{"compound": "anatase TiO2", "space_group": "I41/amd", "system": "+1% biaxial strain in the (001) plane", "method": "GW (G₀W₀@PBE)", "computed energy band gap [eV]": 3.48, "measured": "unstrained TiO2 (anatase, I41/amd): band gap 3.2 eV (bulk value)"}
{"compound": "Ga2MgS2Se2", "space_group": "C2", "system": "+2.25% biaxial strain in the (001) plane, other dimensions held", "method": "GGA-PBE", "computed energy band gap [eV]": 2.24}
{"compound": "Ni", "method": "r²SCAN", "atomic volume [Å³ per atom]": 10.5, "measured": "volume 10.94 Å³/atom (293 K, diffraction)"}
{"compound": "Ga4Te2SeS", "space_group": "P3m1", "method": "PBE+D3(BJ)", "remark": "doubtful: the gap is so narrow that the bands may be inverted", "conduction-band effective mass [mₑ]": 0.10}
{"compound": "AlSb", "method": "r²SCAN", "atomic volume [Å³ per atom]": 29.4, "measured": "volume 28.86 Å³/atom (diffraction)"}
{"compound": "HfZr2VN4", "space_group": "C2/m", "method": "PET-OMat-S (machine-learned potential)", "compression modulus [GPa]": 238}
{"compound": "ZrRuN2", "space_group": "R-3m", "system": "+3.6% shear strain between [0001] and [1-100]", "method": "PET-OMat-S (machine-learned potential)", "strain energy [meV/atom]": 8.348, "shearing stress [GPa]": 6.896}
{"compound": "PdSnTi", "space_group": "F-43m", "system": "on the lattice of HfPdSn", "method": "GGA-PBEsol", "polycrystalline shear modulus in the Voigt-Reuss-Hill approximation [GPa]": 45.43, "VRH Young's modulus [GPa]": 117.4, "elastic stiffness c11 [GPa]": 139.8, "elastic stiffness c12 [GPa]": 71.02, "elastic stiffness c44 [GPa]": 54.74}